Calculated properties

PBEsol run on InBPSb (space group R3m) finished: shear sound speed (polycrystalline) = 2.939 km s⁻¹, Θ_D (elastic) = 349.5 K
PBEsol run on O3-LiCoO2, under biaxial strain of -1.5% in the (0001) plane finished: strain-induced change in total energy = 5.197 meV per atom, avg. in-plane stress (+ = tension) = -6.737 GPa
RPBE run on NbTiMo2 (space group Fm-3m) finished: electronic density of states near the Fermi level (within about 0.2 eV) = 1.077 states/eV per atom, average Fermi velocity = 5.122 10⁵ m/s
GLLB-SC run on zinc-blende InP (space group F-43m), under biaxial strain of +1.5% in the (001) plane finished: hole effective mass m_h* harmonically averaged over directions = 0.165 m_e; vs experiment: unstrained InP (F-43m): hole mass = 0.4 m_e (averaged)
PBEsol run on GaInBP3 (space group P3m1) finished: ΔH_f = -0.03 eV per atom
LDA run on BeZnSeTe (space group P3m1), -0.75% biaxial strain in the (0001) plane finished: strain-induced change in total energy = 1.339 meV per atom, avg. in-plane stress (+ = tension) = -1.145 GPa
PW91 run on O3-NaScO2 (space group R-3m), +2% biaxial strain parallel to (0001), zero out-of-plane strain finished: calculated band gap E_g = 4.00 eV
HSE06@PBE run on β-cristobalite-type GeO2 (space group I-42d) finished: calculated band gap E_g = 5.64 eV; vs experiment: GeO2 (rutile, P42/mnm): band gap = 4.68 eV (10 K, optical absorption)